Computed values

Crystal & Space group & Case & Method & Remark & Result & measured \\
\hline
KSe$_{4}$TeTl & Cm, monoclinic & - & hybrid DFT (HSE06) & - & computed minimum direct band gap 1.550 eV & - \\
Cl$_{4}$Cs$_{2}$Yb & I4/mmm, tetragonal & at 1.5 GPa & N12 & 4f levels left out & computed bandgap energy 5.66 eV & - \\
MgOSr$_{3}$ & Pm$\bar{3}$m, cubic & - & SevenNet-0 (machine-learned potential) & - & shear modulus (VRH average) 15.03 GPa; VRH Young's modulus 39.51 GPa; elastic modulus C$_{11}$ 47.97 GPa; elastic modulus C$_{12}$ 29.27 GPa; elastic modulus C$_{44}$ 20.66 GPa; highest Γ-point phonon frequency of the simulation cell 170.1 1/cm & - \\
Cu$_{2}$IrMg & P4/mmm, tetragonal & - & optB88-vdW & doubtful: it includes the strain energy of another functional's geometry & E$_{f}$ -0.15 eV/atom & - \\
zinc(II) selenide & R3m, rhombohedral & +1% biaxial strain in the (0001) plane & LC-ωPBE & - & computed minimum direct band gap 7.090 eV; energy difference ΔE with respect to the unstrained lattice 2.079 meV atom⁻¹; direction-averaged in-plane stress σ$_{ip}$ (positive for tension) 1.497 GPa & unstrained ZnSe (cubic, F-43m): band gap 2.8 eV \\
RbTaAs2 & I-42d & - & hybrid DFT (HSE06) & - & density 4.782 g/cm3; average nearest-neighbour interatomic distance 2.725 angstrom; lattice parameter a 7.315 angstrom; c-axis lattice parameter 10.80 angstrom; average of the 4 shortest interatomic distances from the Rb site 3.594 angstrom & - \\
CuAu-ordered copper aluminium diselenide & - & -0.8% uniaxial strain along [110] & OFR2 & - & computed minimum direct band gap 1.228 eV & unstrained CuAlSe2 (chalcopyrite, I-42d): band gap 2.7 eV (direct) \\
beryllium selenide & P4/nmm, tetragonal & +1% uniaxial strain along [100], other dimensions held & rVV10 & without LO-TO splitting & highest-frequency Γ mode without LO–TO splitting 586 1/cm & BeSe (F-43m): highest zone-centre phonon 501 cm⁻¹ (film, Raman scattering) \\
Fr2MnCdBrCl5 & Cm & - & DD-RSH-CAM & - & largest on-site spin moment 4.719 μB & - \\
ZnPd2Cu & Fm-3m & +1.6% biaxial strain in the (110) plane, other dimensions held & hybrid DFT (HSE06) & - & wavenumber of the lowest-lying optical phonon at the Brillouin zone centre (negative if imaginary) 139.9 1/cm & - \\
Ga$_{3}$Ir$_{2}$NiTi$_{3}$ & P$\bar{6}$2m, hexagonal & - & DFT (PBEsol) & - & cell volume per atom 14.3 Å³/atom & - \\
RbNaZn2As2 & P-3m1 & - & DFT (PBEsol) & - & Debye temperature from elastic constants 269.7 K & - \\